{"formula": "Cu2GeS2Se2Zn", "sg": "Pmn21", "xc": "HSE06", "calculated direct band gap [eV]": 1.498, "expt.": "Cu2GeS2Se2Zn (alloy, I-4): band gap = 1.69 eV (film, external quantum efficiency edge)"}
{"formula": "rhombohedral FNdO", "case": "(0001) surface plane, 13.0 Å film", "xc": "PET-OMat-S+D3(BJ) (machine-learned potential)", "surface energy σ [J/m²]": 1.15}
{"formula": "Cs2F5OSb", "sg": "I4mm", "case": "(100) surface plane, 12.6 Å film", "xc": "PBEsol", "electron affinity [eV]": 3.02}
{"formula": "Ru6SiV5", "sg": "Cmmm", "case": "neutral Va_V defect (next to 8 Ru), 36-atom cell, from the pure elements", "xc": "OFR2", "remark": "doubtful: it includes the strain energy of another functional's geometry", "formation enthalpy [eV]": 1.48}
{"formula": "TaWMoP3", "sg": "R3", "xc": "r2SCAN", "density of states N(E) averaged over approximately E_F ± 0.4 eV [states/eV per atom]": 0.439}
{"formula": "InAl5P4Sb2", "sg": "P3m1", "xc": "LDA", "density of states N(E) averaged over approximately E_F ± 0.4 eV [states/eV per atom]": 0.109}
{"formula": "Ga7FeN", "sg": "I4mm", "xc": "r2SCAN", "remark": "doubtful: it includes the strain energy of another functional's geometry", "formation energy per atom [eV per atom]": 0.26}
{"formula": "GeSbV", "sg": "P4/nmm", "case": "(100) surface plane, 3.6 Å film", "xc": "HSE06", "magnetic moment [Bohr magnetons per atom]": 0.67}
{"formula": "Co3Pd2Ni3", "sg": "P3m1", "case": "Fe substituting for Ni (site 2 of 3), 16.7% Fe", "xc": "WC", "density of states N(E) averaged over approximately E_F ± 0.4 eV [states/eV per atom]": 1.169, "spin polarization ratio near the Fermi energy [%]": -63.72, "total spin magnetic moment of the cell [μB]": 17.54, "largest local magnetic moment (spin contribution) [μB]": 2.576}
{"formula": "Bi2HfO5SSr", "sg": "P1", "xc": "MACE-MPA-0 (machine-learned potential)", "bulk elastic modulus [GPa]": 51}
{"formula": "Co3Rh", "sg": "P63/mmc", "case": "Fe_Co defect, 1 in 18", "xc": "HSE06", "density of states N(E) averaged over approximately E_F ± 0.4 eV [states/eV per atom]": 0.368, "spin polarization ratio near the Fermi energy [%]": -40.60, "total spin magnetic moment of the cell [μB]": 42.57, "largest local magnetic moment (spin contribution) [μB]": 3.361}
{"formula": "Cd8TeSe4S3", "sg": "Cm", "xc": "SevenNet-l3i5 (machine-learned potential)", "average volume per atom [Å3/atom]": 29.2}
{"formula": "BaZnIn3", "sg": "I4mm", "case": "(100) surface, 4.7 Å film", "xc": "r2SCAN", "density of states N(E) averaged over approximately E_F ± 0.2 eV [states/eV per atom]": 0.528}
{"formula": "AsCu3S4", "sg": "I-42m", "case": "O_S defect, 1 in 16", "xc": "HSE06", "density of states N(E) averaged over approximately E_F ± 0.4 eV [states/eV per atom]": 0.013}
{"formula": "Se2Ta", "sg": "P-6m2", "xc": "r2SCAN+SOC", "density of states N(E) averaged over approximately E_F ± 0.4 eV [states/eV per atom]": 0.600}
{"formula": "C6Ta3Ti2W", "sg": "P-1", "xc": "HSE03+SOC", "density of states N(E) averaged over approximately E_F ± 0.4 eV [states/eV per atom]": 0.291}
{"formula": "Al2BaO8Ti2", "sg": "P-3", "xc": "SevenNet-l3i5 (machine-learned potential)", "formation energy per atom [eV per atom]": -3.08}
{"formula": "S2Sb", "sg": "C2/m", "xc": "r2SCAN+D3(BJ)", "formation energy per atom [eV per atom]": -0.34}
{"formula": "GaLaPd", "sg": "P-6m2", "case": "Hg_Ga defect, 1 in 12", "xc": "r2SCAN", "density of states N(E) averaged over approximately E_F ± 0.4 eV [states/eV per atom]": 0.697}
{"formula": "AlBaCu2", "sg": "R-3m", "case": "(10-10) surface plane, 7.4 Å film", "xc": "LDA", "remark": "doubtful", "density of states N(E) averaged over approximately E_F ± 0.2 eV [states/eV per atom]": 0.530}
{"formula": "CrPd8", "sg": "I4/mmm", "case": "(100) surface plane, 4.1 Å film", "xc": "PBEsol", "remark": "not the ground state", "average nearest-neighbour interatomic distance [Å]": 2.635, "slab thickness between the outermost nuclei [Å]": 2.613, "minimum distance between any two atoms [Å]": 2.603}
{"formula": "Cr2Pd2C", "sg": "R-3m", "case": "(10-11) surface, 9.6 Å film", "xc": "PBEsol", "magnetic moment [Bohr magnetons per atom]": 0.17}
{"formula": "B3Nb2V2", "sg": "C2/m", "xc": "PBEsol", "formation energy per atom [eV per atom]": -0.39}
{"formula": "Br4Cl2KMgSb", "sg": "C2", "xc": "PBEsol+D3(BJ)", "remark": "doubtful: it relaxed to a cell whose proportions differ from the given one's by over 8%", "maximum zone-centre vibrational frequency of the computational cell [cm^-1]": 323.6}